Calculated properties

compound	space group	system	method	remark	volume [Å3/atom]	experimental value
NbWMoFe	Imm2	-	r2SCAN	-	15.3	-
Cd4SSe2Te	I-42m	-	HISS+SOC	-	29.0	-
ZrNi2Al	P63/mmc	-	WC	-	14.2	-
PtCu	P4/mmm	-	OFR2	-	13.3	-
Cu3SbS2Te2	Cmm2	-	PET-OMat-S (machine-learned potential)	-	22.9	-
Nb3B2	P4/mbm	-	r2SCAN+D3(BJ)+SOC	-	12.5	-
BN	F-43m	[001] axis strained uniaxially by -1%	LDA	-	5.7	unstrained BN (F-43m): volume 5.91 Å³/atom (diffraction)
NiCu	Pmma	-	HSE06	-	11.2	-
zinc-blende CdS	F-43m	-	PBEsol	-	24.8	volume 24.81 Å³/atom (diffraction)
TiWSSe3	P3m1	-	LDA	-	19.3	-
AcAg2BS4	I222	[100] axis strained uniaxially by -2.4%	r2SCAN	-	20.0	-
BaFe2PAs	I4mm	-	PBEsol	-	18.0	-
NaLiO2	P-6m2	-	PBEsol	-	10.9	-
BaCdIn3	I-4m2	-	MACE-MPA-0 (machine-learned potential)	-	30.3	-
Ga3AlN3Sb	R3m	-	r2SCAN	-	14.8	-
ScRhCuMg	F-43m	-	optB88-vdW	-	16.2	-
CuAl3	P21/m	-	OFR2	-	14.5	-
Ta6AgAu3	Amm2	-	EAM (force field)	doubtful: it relaxed to a cell whose proportions differ from the given one's by over 8%	18.2	-
TaNb2	Fd-3m	-	HSE06	-	18.4	-
face-centered cubic Pt	-	-	PET-OMat-S (machine-learned potential)	-	15.6	volume 15.09 Å³/atom (diffraction)
TaSe2	R-3m	+3% biaxial strain in the (0001) plane	optB88-vdW	-	24.2	unstrained TaSe2 (P63/mmc): volume 21.75 Å³/atom (diffraction)
Al6PAs5	P-4m2	P = 4 GPa	GFN1-xTB (tight binding)	-	20.5	-
Hf2TiS5Se	Cm	-	PET-OMAD-S+D3(BJ) (machine-learned potential)	-	19.5	-
anti-Ruddlesden-Popper Ca4Sb2O	-	-	LDA	-	23.9	volume 25.53 Å³/atom (diffraction)